Computed values

MoP2O7 (space group C2)
functional: r²SCAN+U
volume per atom: 12 Å^3/atom
experimental value: MoP2O7 (Pa-3): volume = 12.53 Å³/atom (diffraction)

Ni3InSnSe2 (space group R-3m)
functional: r²SCAN+rVV10
volume per atom: 17 Å^3/atom

CuIn2AsTe2 (space group Cc)
functional: r²SCAN+rVV10
elastic shear modulus: 23 GPa
elastic modulus (E): 60 GPa

CdBeGe2N4(102) surface (space group I-4)
functional: r²SCAN
specific surface energy: 1.7 J/m²

Ni9In3H2 (space group P-3m1)
functional: Meep, on r²SCAN
ER of the wire-grid polarizer (WGP) at 193 nm: 25.5 dB
transmission of the wire grid at 193 nm: 28 %

BaAu2In (space group Pnma)
functional: r²SCAN
magnetization M: 0.0 Bohr magnetons per atom

CaCdGe2As4 (space group I-4)
functional: HSE
computed Eg (direct): 0.42 eV

hexagonal lithium borohydride (space group P6_3mc)
functional: r²SCAN
magnetization M: 0.0 Bohr magnetons per atom

Ca2Cu6As5 (space group I4/mmm)
functional: r²SCAN
formation energy: -0.4 eV/atom

Lu3Mg2CrS8 (space group R-3m)
functional: r²SCAN
ω_max(Γ) without LO-TO splitting: 378 1/cm
IR intensity ratio I_max/ΣI: 33 %
integrated molar absorption coefficient of the strongest IR line: 1920 km/mol per formula unit
volume-normalized sum of all IR mode intensities: 18.92 km/mol per Å³
frequency of the most intense IR-active mode: 210 1/cm

V4SiN3 (space group Cmcm)
functional: r²SCAN
density: 5.61 g/cm3
energy relative to competing phases: 147 meV/atom
E_coh: 5.74 eV/atom
DOS at EF: 0.62 per eV per atom

GaTiTaO6 (space group Pna2_1)
functional: r²SCAN
volume per atom: 10 Å^3/atom

YNb6Sn6 (space group P6/mmm)
functional: r²SCAN
incompressibility: 125 GPa

In3Te (space group Imma)
functional: Meep, on r²SCAN+rVV10
ER of the wire-grid polarizer (WGP) at 193 nm: 7.4 dB
transmission of the wire grid at 193 nm: 26 %

MnCr(PO4)2 (space group P2_1/m)
functional: r²SCAN+U
computed Eg (direct): 1.50 eV

Ni3Zn (space group I4/mmm)
functional: r²SCAN
density: 9.09 g/cm3
energy relative to competing phases: 21 meV/atom
E_coh: 3.94 eV/atom
DOS at EF: 0.75 per eV per atom